DFT results

crystal & symmetry & theory & result & observed \\
\hline
La2ScRh3As4 & P-4m2 & DFT (r2SCAN) & plasma frequency 3.25 eV; rms Fermi velocity 4.40 ×10⁵ m/s; resistivity times mean free path 22.1 ×10⁻¹⁶ Ω m²; lowest plasma frequency 1.70 eV; highest plasma frequency 3.80 eV; resistivity times mean free path along best axis 16.9 ×10⁻¹⁶ Ω m² & - \\
CoHf4Mn3 & P2/m, monoclinic & DFT (r2SCAN) & electrons per atom (filled shells, Hf 5d) 3.2; band centre from the Fermi level (filled shells, Hf 5d) -2.05 eV; electrons per atom (filled shells, Mn 3d) 5.7; band centre from the Fermi level (filled shells, Mn 3d) -2.44 eV; electrons per atom (filled shells, Co 3d) 7.8; band centre from the Fermi level (filled shells, Co 3d) -2.35 eV & - \\
C10H26IKN2O6 & P-1, triclinic & r2SCAN+rVV10 & shear modulus 6.8 GPa; Young's modulus 17.8 GPa; Poisson ratio 0.31; density 1.75 g/cm³; hydrostatic bulk modulus 14.1 GPa; universal anisotropy index 1.2 & - \\
SiTa4Zn & I422, tetragonal & DFT (r2SCAN) & bulk modulus 215 GPa & - \\
CsCuIrBr6 & C2 & r2SCAN+rVV10 & site moments (Cu) 0.48 μB; site moments (Ir) 0.09 μB & - \\
Bi2SiO5 & Pnma & DFT (r2SCAN) & mean Bader charge (Bi) 2.00 e; mean Bader charge (Si) 3.29 e; mean Bader charge (O) -1.46 e & - \\
AgC2Na2O6 & P21/c, monoclinic & DFT (r2SCAN) & energy above hull 0.0 meV/atom; cohesive energy 4.85 eV/atom; density 3.29 g/cm³ & - \\
ordered Cs0.75Rb0.25O2 & I-42m, tetragonal & r2SCAN+rVV10 & calculated band gap 0.72 eV & - \\
Li2ScPaSe4 & P2/m & DFT (r2SCAN) & volume 22.1 Å³/atom & - \\
zinc diselenite (ZnSe2O5) & C2/c, monoclinic & r2SCAN with spin–orbit coupling & valence spin splitting 0.00 meV; valence spin splitting coefficient α 0.00 eV Å; conduction spin splitting 0.00 meV; conduction spin splitting coefficient α 0.00 eV Å & - \\
TiFeNiSn & F-43m & DFT (r2SCAN) & largest spin moment within a sphere 2.07 μB & - \\
NaAgZnCl4 & Imma & DFT (r2SCAN) & hole mass (along c) 1.5 m_e; hole mass (along b) 3.1 m_e; hole mass (along a) 4.5 m_e & - \\
HgPS4Tl & P21/m, monoclinic & hybrid DFT (HSE06) & calculated band gap 1.99 eV & - \\
C10H10BrNO3S & P-1, triclinic & r2SCAN+rVV10 & formation energy -0.22 eV/atom & - \\
FeMnRu2 & Imm2, orthorhombic & DFT (r2SCAN) & field gradient Vzz (Mn) -0.38 ×10²¹ V/m²; field gradient's asymmetry (Mn) 0.74; quadrupole coupling size (Mn) 3.02 MHz; highest NQR line (Mn) 0.833 MHz; field gradient Vzz (Fe) 1.72 ×10²¹ V/m²; field gradient's asymmetry (Fe) 0.74 & - \\
AuY6Zn5 & Cmmm, orthorhombic & DFT (r2SCAN) & states at the Fermi level 0.76 per eV per atom & - \\
Br8H2NaOs & C2/m, monoclinic & hybrid DFT (HSE06) & calculated least direct gap 1.50 eV & - \\
ordered Mg0.5Zn2.5Ni2 & P4/mmm, tetragonal & DFT (r2SCAN) & interband ε2 (3 eV) 11; interband ε2 (5 eV) 5.6 & - \\
AlF6KZn & Pnma, orthorhombic & hybrid DFT (HSE06) & calculated band gap 7.64 eV & - \\
CoCrZr & Amm2, orthorhombic & DFT (r2SCAN) & states at the Fermi level 0.81 per eV per atom & - \\
Al3Au3Mn2 & P63/mcm, hexagonal & DFT (r2SCAN) & resistivity times mean free path along worst axis 27.4 ×10⁻¹⁶ Ω m²; spin polarisation of current 24 % & - \\
lomonosovite (Na5O13PSi2Ti2) & - & r2SCAN shifted to the HSE06 gap & onset of direct absorption at 1 per μm 4.67 eV; calculated onset above band gap 0.28 eV; onset of direct absorption at 10 per μm 5.12 eV; direct absorption at 589 nm 0.00 per μm; efficiency of an ideal solar cell 0.5 μm thick by direct absorption 0.0 % & - \\
O7Rb4Si2Zn & P-1, triclinic & DFT (r2SCAN) & hole mass (along [011]) 3.8 m_e; hole mass (at 19° from the normal to the bc plane) 20 m_e & - \\
Br6SrTiTl & Cc, monoclinic & r2SCAN+U+rVV10 & field gradient Vzz (Tl) 8.30 ×10²¹ V/m²; field gradient's asymmetry (Tl) 0.15; field gradient Vzz (Sr) 2.90 ×10²¹ V/m²; field gradient's asymmetry (Sr) 0.14; quadrupole coupling size (Sr) 21.4 MHz; highest NQR line (Sr) 3.56 MHz & - \\
Ag3Te & Pm-3m, cubic & DFT (r2SCAN) & mean Bader charge (Ag) 0.10 e; mean Bader charge (Te) -0.29 e & - \\
C32H20N4 & P-1, triclinic & r2SCAN+rVV10 & volume 9.8 Å³/atom & - \\
Au2CaF8 & Pnnm, orthorhombic & DFT (r2SCAN) & distance to the next valence band 0.00 eV & - \\
Zr3SiO8 & I-42m & DFT (r2SCAN) & shear modulus 40.1 GPa; Young's modulus 114 GPa; Poisson ratio 0.42; density 5.53 g/cm³; hydrostatic bulk modulus 226 GPa; universal anisotropy index 15 & - \\
Cs2RbPuCl6 & P21/c & r2SCAN+rVV10 & magnetisation 0.16 T & - \\
Mg3NpN4 & I4/mmm & r2SCAN shifted to the HSE06 gap & refractive index at long wavelengths 2.60; electronic permittivity 6.75; refractive index at 589 nm 2.77; birefringence at long wavelengths 0.057; birefringence at 589 nm 0.007; onset of direct absorption at 1 per μm 3.02 eV & - \\
Br6HgRb2Sn & R-3, rhombohedral & hybrid DFT (HSE06) & calculated band gap 1.05 eV & - \\
LiNO3·3H2O & Cmcm, orthorhombic & r2SCAN+rVV10 & volume 8.6 Å³/atom & volume 9.26 Å³/atom (diffraction) \\